First-principles data

LiOsO3 [R-3c]
functional: r²SCAN
lattice constant a: 5.091 Å
lattice constant c: 13.06 Å
density: 8.334 g/cm³
mean distance to the nearest neighbour: 1.909 Å
shortest distance from Li to its first shell of neighbours: 1.901 Å
longest distance from Li to its first shell of neighbours: 1.901 Å
expt.: a = 5.064, c = 13.211 Å (300 K, neutron powder diffraction)

Fe4GeSi3 [R3, No. 146]
functional: AM05
remark: doubtful: it includes the strain energy of another functional's geometry
formation energy: -0.55 eV per atom

4H-C, under uniaxial strain of -0.8% in the [0001] direction
functional: Tersoff (force field)
energy relative to the unstrained cell: 1.491 meV/atom
uniaxial stress, positive in tension: -10.63 GPa

HgCdSTe [P3m1, No. 156], under uniaxial strain of +1.5% in the [11-20] direction
functional: Stillinger-Weber (force field)
volume: 29.2 Å³ per atom

SnSi3O8 [R3m, No. 160]
functional: HSE06@PBE
theoretical smallest direct gap: 5.160 eV

NaYGe2O6 [P4/mmm, No. 123]
functional: LDA
theoretical smallest direct gap: 1.936 eV

Cu2AgSn [Fm-3m, No. 225], [110]–[001] shear strain: +1.5%
functional: r²SCAN
theoretical band gap: 0.00 eV

Sr2AlNbO6 [P4/mmm, No. 123]
functional: HSE06
theoretical band gap: 1.78 eV

ScGe2SbSe5, sheet, -3% biaxial strain in its plane
functional: PBEsol
remark: doubtful
ionization potential: 4.41 eV

Ti3MoAl8 [Imm2, No. 44], ε_biax = +3% in the (001) plane
functional: EAM (force field)
energy relative to the unstrained cell: 2.805 meV/atom
mean in-plane stress, positive in tension: 0.653 GPa

AuAlSe2 [Pmn21, No. 31], under uniaxial strain of +2.4% in the [100] direction
functional: PBE+D3(BJ)
remark: doubtful: the k-points may have missed a band edge, or a crossing of bands
mean electron effective mass: 0.44 electron masses

Rb2CaH2Cl2 [P4/mmm, No. 123]
functional: SevenNet-l3i5+D3(BJ) (machine-learned potential)
formation energy: -1.35 eV per atom

zinc-blende SiGe
functional: WC
theoretical band gap: 0.48 eV
expt.: Si0.5Ge0.5 (alloy, amorphous): optical gap 1.45 eV (film, hydrogenated a-Si,Ge:H, about 50 at.% Ge, glow discharge, Tauc plot)

inverse spinel Cd2SnO4 [Imma, No. 74]
functional: PBE
remark: doubtful: the gap is so narrow that the bands may be inverted
mean electron effective mass: 0.16 electron masses
expt.: Cd2SnO4 (Fd-3m): electron mass 0.22 m_e (film, method of four coefficients)

Ba3SrNb2O9 [P-3m1, No. 164], ε_biax = +1.5% in the (0001) plane
functional: PET-MAD-S 1.6 (machine-learned potential)
energy relative to the unstrained cell: 3.797 meV/atom
mean in-plane stress, positive in tension: 2.579 GPa

Pb2SSe [P4/mmm, No. 123], under uniaxial strain of +1% in the [001] direction
functional: WC
remark: without LO-TO splitting
highest zone-center phonon frequency: 106 cm⁻¹